First-principles data

Crystal	Symmetry	System	Functional	Remark	Result	experiment
PbSb₂Te₄	-	2D sheet	DFT (r2SCAN)	-	conduction band minimum below the vacuum level 4.14 eV	-
hexagonal HfSiO₄	P6̄m2	+1% biaxial strain in the (10-10) plane	DFT (r2SCAN)	without LO-TO splitting	highest Γ-point phonon frequency 1178 cm⁻¹	unstrained HfSiO4 (I41/amd): highest zone-centre phonon 1022 cm⁻¹ (powder, Raman spectroscopy)
trigonal SnGeO₄	P3̄m1	-	rev-vdW-DF2	-	calculated smallest direct gap 1.922 eV	-
Mo2CoNiP2	P-62m	-	DFT-PBEsol	-	calculated electronic band gap 0.00 eV	-